Calculated properties

SnPtS$_{4}$ [Imma, no. 74]
functional: LDA
orientationally averaged effective hole mass (harmonic average): 0.623 mₑ

wurtzite AlP [P63mc], neutral Al vacancy, 36-atom cell, Al-rich
functional: r2SCAN
remark: doubtful: it includes the strain energy of another functional's geometry
defect formation energy: 5.54 eV

ordered Mg$_{0.25}$Zn$_{0.75}$O [P3m1, no. 156], (11$\bar{2}$0) surface plane, 4.9 Å thin film
functional: PBEsol
conduction band minimum below the vacuum level: 3.97 eV

SnO2 [P3121]
functional: PBEsol
V/N: 16.5 A^3/atom
measured: SnO2 (P42/mnm): volume 11.92 Å³/atom (diffraction)

CdZn2In2O6 [R3m], Mg substituting for Zn (site 1 of 2), 1 in 8
functional: PBE
substitution energy: -2.55 eV

ilmenite-type LiNbO$_{3}$ [R$\bar{3}$, no. 148], (0001) surface plane, 18.9 Å thin film
functional: PBE+D2
calculated min. direct gap: 4.025 eV
measured: bulk LiNbO3 (R3c): smallest direct gap 3.9 eV (single crystal, 298 K, direct transition)

CaAlSi, (11$\bar{2}$0) surface slab, approximately 10 Å thick, indexed in the ordered unit cell, with Sr on the outermost Ca sites
functional: PBE
mean distance to the closest neighbouring atom: 2.695 angstrom
distance between the outermost atomic planes: 9.130 angstrom
nearest-neighbor distance between a substituted site and the rest of the film: 3.164 angstrom

Cd4Se2STe [Pmm2]
functional: PBE
average distance from Se to its 4 nearest neighbors: 2.693 angstrom

Ta$_{2}$NbP$_{3}$ [P$\bar{6}$2m, no. 189], (10$\bar{1}$0) surface plane, 19.7 Å thin film
functional: PBEsol
surface energy σ: 2.83 J/m^2

Pt$_{2}$B [P6$_{3}$/mmc, no. 194], (10$\bar{1}$0) surface plane, 7.6 Å thin film
functional: PBE
remark: doubtful: the cells may differ in a second way, such as a distortion that only some of them made, so their differences needn't come from the stated change
surface energy σ: 1.14 J/m^2

gamma-TiCu
functional: LDA
DOS within ~0.2 eV of E$_{F}$: 0.578 states/eV per atom
average Fermi velocity: 4.133 10⁵ m/s

TiHfCN [P4/mmm]
functional: PBE
Debye temperature Θ$_{D}$ from the average sound velocity: 672.5 K